Calculated properties

Crystal  Space group  System  Method  Ionization potential [eV]  lab value
Ti6Sr2O13  #12  (001) facet, O termination above Ti (out of SrTi) and O, from the bulk band edges  hybrid DFT (HSE06)  3.3  -
AgSrAsO4  #63  (112) facet, O termination above O, from the bulk band edges  hybrid DFT (HSE06)  6.2  -
Ge4Se3S  #2  (-112) facet, 2 Se termination above Se, from the bulk band edges  hybrid DFT (HSE06)  5.4  -
Nb2SrBa3O9  #164  (0001) facet, half a layer of Sr termination above BaO3, from the bulk band edges  DFT (r2SCAN)  2.8  -
CdMgSi2As4  #82  (110) facet, As termination above CdSi, from the bulk band edges  DFT (r2SCAN)  5.4  -
LaY3Se6  P21/m  (100) surface, ending in Se over Y, Se and Se, from the bulk band edges  hybrid DFT (HSE06)  5.4  -
ScBi3Se6  #11  (10-1) facet, Bi (out of BiSe) termination above Se (out of BiSe) and Se, from the bulk band edges  hybrid DFT (HSE06)  4.7  -
V2O5  C2/m  (001) surface, ending in O over V, from the bulk band edges  DFT (r2SCAN)  8.9  -
Ag2Cr2GeS6  C2/m  (010) surface, ending in half a plane of GeS2 over AgCr, from the bulk band edges  DFT (r2SCAN)  6.4  -
InAg2BSe4  #82  (101) facet, Se termination above B, Se and In, from the bulk band edges  hybrid DFT (HSE06)  6.1  -
CuCsS4  #19  (010) facet, S termination above S (out of CsS), Cs (out of CsS) and CuS, from the bulk band edges  r2SCAN+rVV10  5.0  -
CuSrPS4  #82  (112) facet, S termination above SrCuP, from the bulk band edges  r2SCAN+rVV10  5.6  -
Hf3O3N2  #8  (010) facet, Hf3O3N2 termination above Hf3O3N2, from the bulk band edges  DFT (r2SCAN)  5.5  -
GeTe2 (germanium ditelluride)  #122  (100) facet, half a layer of Te termination above Ge, from the bulk band edges  r2SCAN+rVV10  4.7  -
Ta2SrBa3O9  #164  (01-12) facet, half a layer of O termination above Ta, from the bulk band edges  hybrid DFT (HSE06)  6.2  -
ottemannite tin sesquisulfide  #62  (100) facet, Sn (out of SnS) termination above S (out of SnS), S, Sn (out of SnS), S (out of SnS) and SnS, from the bulk band edges  hybrid DFT (HSE06)  5.0  Sn2S3 (Pnma): ionisation energy = 4.66 eV (single crystal, XPS valence band edge and secondary electron cutoff)